formula	symmetry	system	method	remark	result	lab value
Cu3Sn	P63/mmc	(10-10) surface, 4.8 Å film	MACE-MPA-0 (machine-learned potential)	-	surface energy γ 0.69 J/m2	-
Fe2NiGa	F-43m	-	LDA	-	mean density of states in a window of roughly ±0.4 eV centred on E_F 0.767 states/eV per atom; near-E_F spin polarization -31.75 %; maximum spin magnetic moment on a single atom 2.528 μB	-
TaNb2WC4	R3m	(11-20) surface, 4.7 Å film	GGA-PBEsol	-	surface energy γ 3.34 J/m2	-
Mg4PdAl	I422	(100) surface plane, 6.7 Å film	LDA	-	workfunction 3.47 eV	-
Ti5Ni4P4	P-1	neutral Ti vacancy (V_Ti) (4-fold site), 26-atom cell	PBEsol+DMFT	-	largest local d moment surviving at long times in the paramagnet 0.158 μB; largest instantaneous d-shell magnetic moment 1.635 μB	-
δ-AuSn	-	Y dopant on an Au site (Y_Au), 1 in 16	BEEF-vdW	doubtful: it includes the strain energy of another functional's geometry	ΔE_sub -0.29 eV	-
LaNiO3	C2/c	-	r²SCAN	doubtful	volume 11.3 Å³/atom	LaNiO3 (R-3c): volume = 11.25 Å³/atom (diffraction)
PtAg3	-	(11-20)-cut slab, about 8 Å thick ({110} on the underlying cubic axes), with Cu for the outermost Ag	HSEsol	-	computed VBM–CBM gap 0.00 eV	-
Sb2S3	P-1	sheet, 2 layers	MVS	-	computed min. direct gap 2.842 eV	bulk Sb2S3 (Pnma): smallest direct gap = 1.72 eV (single crystal, optical absorption)
MgRh2Ni	I-4m2	(100) surface plane, 7.5 Å film	OFR2	-	workfunction 4.39 eV	-
Ca2Pd3Si	R-3m	-	MS-PBEl	-	mean density of states in a window of roughly ±0.4 eV centred on E_F 0.348 states/eV per atom	-
Zr2Ir3In2	R-3m	Pt dopant on an Ir site (Pt_Ir) (11-fold site), 16.7% Pt	MVS	-	mean density of states in a window of roughly ±0.4 eV centred on E_F 0.299 states/eV per atom	-